Simulation summary

AgCuCdSnTe4 [I-4] / r²SCAN0 / calculated VBM–CBM gap: 1.51 eV
PdBaP [P6_3/mmc, No. 194] / TPSS (remark: doubtful) / DOS near EF (about ±0.2 eV): 0.628 states/eV per atom
Ag2B2Te2SSe [C2, No. 5] / PET-OMat-S (machine-learned potential) (remark: doubtful: the cell and its end members may not have kept one structure) / mixing energy relative to Ag2B2S3Se and Ag2B2Te3Se in the C2 structure: 3.407 meV per atom
Mg2Zn3CdS2Se4 [P1] / HSE / cell volume per atom: 23.9 Å³/atom
SnGaAu [F-43m, No. 216] / HSE / DOS near EF (about ±0.2 eV): 0.287 states/eV per atom / average electron speed at the Fermi level: 12.50 10⁵ m/s
Li3BrICl [Cc] / PET-OMat-S+D3(BJ) (machine-learned potential) / Hill-averaged shear modulus GH: 6.85 GPa / E_VRH: 18.67 GPa / highest Γ-point phonon frequency of the simulation cell: 391.4 1/cm / mixing energy relative to Li3BrI2 and Li3BrCl2 in the Imm2 structure: 5.838 meV per atom / VRH Poisson's ratio: 0.362 / polycrystalline longitudinal sound velocity: 3.264 km/s
TaB3 [C2/m, No. 12] / HSE03+SOC / DOS near EF (about ±0.2 eV): 0.140 states/eV per atom
MoNbTaSi6 [P2, No. 3] / PET-MAD-S 1.6 (machine-learned potential) (remark: without LO-TO splitting) / ω_max(Γ): 410 1/cm
W2O2I7Br [P1, No. 1] / LDA (remark: doubtful: it includes the strain energy of another functional's geometry) / E_form: -1.06 eV per atom
RuZr2 [I4/mmm, No. 139] / GGA-PBEsol / E_form: -0.41 eV per atom
Li2KAs [R-3m, No. 166] / HSE / electron band mass: 0.23 m0
MoN2F4 [P-1, No. 2] / N12-SX / net magnetic moment μ: 0.29 μ_B/atom
MnCaTe2O8 [C2/m, No. 12] / GGA-PBEsol / Hill-averaged shear modulus GH: 36.65 GPa / E_VRH: 93.07 GPa / maximum local spin moment: 2.451 Bohr magnetons / VRH Poisson's ratio: 0.270 / polycrystalline longitudinal sound velocity: 4.962 km/s / S-wave velocity of the polycrystalline material: 2.786 km/s
AlSiSe [R-3m, No. 166], on the lattice of AlSiS / rVV10 / calculated Eg (direct): 1.681 eV
Ga3InAsSb3 [R3m, No. 160] / GGA-PBEsol / DOS near EF (about ±0.2 eV): 0.062 states/eV per atom
Cu3Ga2YO6 [C2/m, No. 12] / r²SCAN / electron band mass: 0.55 m0
D022 Pt3Ta / r²SCAN / E_form: -0.76 eV per atom
GaTlCu2Se4 [I-4, No. 82] / LDA / ΘD (elastic): 232.8 K
BN [Fmm2], at 0.5 GPa / r²SCAN+rVV10 / largest N–ligand distance in the first coordination shell: 1.444 Å / relative change in volume ΔV/V0: -1.231 %
SeO2 [C2/c, No. 15] / BEEF-vdW / cell volume per atom: 17.2 Å³/atom [observed: SeO2 (P42/mbc): volume 14.65 Å³/atom (173 K, diffraction)]
Hg2SbI2 [P-1, No. 2] / DD-PBE0 / calculated Eg (direct): 2.208 eV
wurtzite InP, +0.75% uniaxial strain along [1-100] / GGA-PBEsol / minimum optical phonon frequency ω_min at the Γ point (imaginary modes negative): 52.10 1/cm / average lattice thermal conductivity at 300 K: 57.90 W/m-K / lattice thermal conductivity perpendicular to the c axis at 300 K: 58.53 W/m-K / lattice thermal conductivity in the c direction at 300 K: 56.65 W/m-K / average lattice thermal conductivity of the isotopically pure crystal at 300 K: 58.36 W/m-K [observed: InP (F-43m): thermal conductivity 0.68 W/(cm K) (300 K, n-type); unstrained InP (F-43m): thermal conductivity 68 W/(m K) (300 K, handbook value); unstrained InP (zincblende, F-43m): thermal conductivity 0.7 W/(cm K) (300 K)]
Sn3Fe6Si2Ge [Immm, No. 71] / AM05 / calculated VBM–CBM gap: 0.00 eV
PbGe3 [I-42d, No. 122], on the lattice of SnGe3 / GGA-PBEsol / minimum optical phonon frequency ω_min at the Γ point (imaginary modes negative): 32.96 1/cm
LaPdGe2Si [I4mm] / GGA-PBEsol / resistivity–mean free path product in the basal plane: 14.62 10⁻¹⁶ Ω m² / ρ0λ along c: 41.44 10⁻¹⁶ Ω m² / VRH Poisson's ratio: 0.306 / polycrystalline longitudinal sound velocity: 4.819 km/s / S-wave velocity of the polycrystalline material: 2.548 km/s / ΘD (elastic): 317.3 K
RhCuTe4 [P2/m] / r²SCAN / E_form: -0.26 eV per atom
Mo2Ti3 [R-3m, No. 166], +2% biaxial strain in the (0001) plane / EAM (force field) / cell volume per atom: 17.3 Å³/atom
ZnPtSi [P4/nmm, No. 129] / TASK / DOS near EF (about ±0.2 eV): 0.312 states/eV per atom
ZnMgP [C2/m, No. 12] / PBEsol+D3(BJ) / cell volume per atom: 17.3 Å³/atom
PbSi5C4Ge2 [P3m1] / GGA-PBEsol / DOS near EF (about ±0.4 eV): 0.247 states/eV per atom
ordered Mg0.5Cd0.5S [R3m, No. 160] / r²SCAN / calculated Eg (direct): 2.420 eV
RuRhInSn [F-43m] / PET-OMat-S (machine-learned potential) / compression modulus: 154 GPa